First-principles data

[r2SCAN meta-GGA] Ra9Pr4W11O48 (space group P1, triclinic): crystal density = 7.30 g cm⁻³, formation energy with respect to competing phases = 12 meV per atom
[r2SCAN+U] Li7VF9 (space group Cm, monoclinic): maximum on-site magnetic moment = 2.18 μB, magnetization = 0.00 T, ferromagnetic stabilization energy relative to the lowest competing magnetic order = -115 meV per magnetic atom
[DFT (PBE)] NaGe2N3 (space group Cmc21): volume per atom = 12.6 Å³ per atom
[r2SCAN+U] Pr8Mn7O24 (space group P-1, triclinic) (remark: 4f moments left out): maximum on-site magnetic moment = 3.38 μB, magnetization = 0.63 T, absolute DOS spin polarization at E_F = 100 %, ferromagnetic stabilization energy relative to the lowest competing magnetic order = 35 meV per magnetic atom
[DD-r2SCANH with spin-orbit coupling] Ba3AsAt3 (space group Pmmm): calculated bandgap energy = 2.30 eV
[HSE06 hybrid DFT] 3R-WS2: calculated bandgap energy = 1.63 eV; vs experiment: optical gap = 2.07 eV (3R)
[r2SCAN meta-GGA] Eu2AsH2 (space group P-3m1, trigonal): volume per atom = 20.4 Å³ per atom
[DFT (PBE)] FeCoP (space group P-62m, hexagonal): maximum on-site magnetic moment = 1.84 μB, magnetization = 0.75 T, absolute DOS spin polarization at E_F = 54 %, ferromagnetic stabilization energy relative to the lowest competing magnetic order = 56 meV per magnetic atom
[r2SCAN meta-GGA] Rh5Sn3 (space group P63/mcm, hexagonal): crystal density = 10.33 g cm⁻³, formation energy with respect to competing phases = 115 meV per atom, cohesive energy E_c = 4.91 eV/atom, D(E_F) = 0.75 per eV per atom
[DFT (PBE)] CrTe2 (space group Fd-3m, cubic): volume per atom = 27.0 Å³ per atom
[r2SCAN+U] Cd2FeO4 (space group Pbam, orthorhombic): magnetization M = 0.57 μ_B/atom
[r2SCAN meta-GGA] chalcopyrite AgGaTe2: magnetization M = 0.00 μ_B/atom
[DFT (PBEsol)] LiCoSi (space group P4/nmm, tetragonal): magnetization M = 0.00 μ_B/atom
[r2SCAN meta-GGA] Co5NiPt2 (space group Amm2): volume per atom = 12.0 Å³ per atom
[r2SCAN+rVV10] RbCoGe2O6 (space group P-31m, trigonal): crystal density = 5.43 g cm⁻³, formation energy with respect to competing phases = 169 meV per atom, cohesive energy E_c = 4.77 eV/atom
[r2SCAN+U] FeZrF6 (space group Immm): mean discharge potential against lithium with a lower cut-off of 1.5 V = 2.72 V, gravimetric Li capacity (1.5 V lower cut-off) = 205 mAh/g, volume expansion on discharge to 1.5 V vs. Li metal = -21 %
[r2SCAN+U] LiNi3O6 (space group C2/m, monoclinic): crystal density = 4.65 g cm⁻³, formation energy with respect to competing phases = 62 meV per atom
[r2SCAN+rVV10] MnNi3Be4 (space group P4/mmm, tetragonal): maximum on-site magnetic moment = 2.92 μB, magnetization = 0.00 T, absolute DOS spin polarization at E_F = 0.0 %, ferromagnetic stabilization energy relative to the lowest competing magnetic order = -11 meV per magnetic atom
[r2SCAN+U+rVV10] NaMnO2 (space group P21/m): volume per atom = 10.8 Å³ per atom; vs experiment: NaMnO2 (C2/m): volume = 10.70 Å³/atom (diffraction)
[DFT (PBE)] TaMnNi2 (space group I4/mmm): crystal density = 11.50 g cm⁻³, formation energy with respect to competing phases = 94 meV per atom, cohesive energy E_c = 5.59 eV/atom, D(E_F) = 0.69 per eV per atom
[r2SCAN meta-GGA] Mg2RhGa (space group F-43m, cubic): crystal density = 5.86 g cm⁻³, cohesive energy E_c = 3.30 eV/atom, D(E_F) = 0.39 per eV per atom
[r2SCAN meta-GGA] CsPt4Si4 (space group I4/m): volume per atom = 19.2 Å³ per atom
[DFT (PBE)] Eu2AlF7 (space group C2/m): maximum on-site magnetic moment = 6.72 μB, magnetization = 1.11 T, ferromagnetic stabilization energy relative to the lowest competing magnetic order = 0.0 meV per magnetic atom
[HSE06+D3] BeGeF4 (space group P21/m, monoclinic): calculated E_g^dir = 6.85 eV, crystal density = 3.23 g cm⁻³, formation energy with respect to competing phases = 41 meV per atom